Simulation summary

SevenNet-0 (machine-learned potential) run on SmAsSe (P4/nmm), (001)-plane biaxial strain: -3.6%, cell clamped out of plane finished: energy relative to the unstrained cell = 39.17 meV/atom, mean in-plane stress, positive in tension = -7.943 GPa
DFT (PBEsol) run on V3Ge (Cmcm) finished: elastic Debye temperature = 471.3 K [experiment: V3Ge (Pm-3n): Debye temperature = 430 K (calorimetric, T³ term of the low-temperature heat capacity)]
r2SCAN meta-GGA run on AlFeNbMg (F-43m), in the MgNbRuAl lattice finished: Poisson's ratio (Hill average) = 0.271, longitudinal speed of sound in a polycrystal = 5.186 km/s, transverse speed of sound in a polycrystal = 2.909 km/s, elastic Debye temperature = 386.9 K
r2SCAN meta-GGA run on α-NiS (P63/mmc), -0.75% biaxial strain in the (0001) plane finished: volume = 13.0 Å³/atom [experiment: unstrained NiS (P63/mmc): volume = 13.60 Å³/atom (diffraction)]
r2SCAN meta-GGA run on Hf2Zr4CoSn2 (Amm2) finished: bulk modulus = 120 GPa
rVV10 run on MoHfSe4 (Cm) finished: density of states within about 0.2 eV of the Fermi level = 0.597 states/eV per atom
GAM run on LaFeCo (Imma) finished: magnetic moment = 1.03 μB/atom
PET-OMat-S (machine-learned potential) run on cubic OsKO3 finished: bulk modulus = 182 GPa
rev-vdW-DF2 run on VZrS2Se2 (C2/m) finished: density of states within about 0.2 eV of the Fermi level = 0.558 states/eV per atom, spin polarisation near the Fermi level = 70.43 %, largest spin moment on one atom = 1.032 μB
AM05 run on Ni7Ta (I4/mmm), in the TaPd7 lattice finished: magnetic moment = 0.18 μB/atom
r2SCAN+D3(BJ) run on Pt3SSe5 (P31m) finished: formation energy = -0.45 eV/atom
DD-RSH-CAM run on K2Na2PoS (P4/nmm) finished: calculated smallest direct gap = 2.722 eV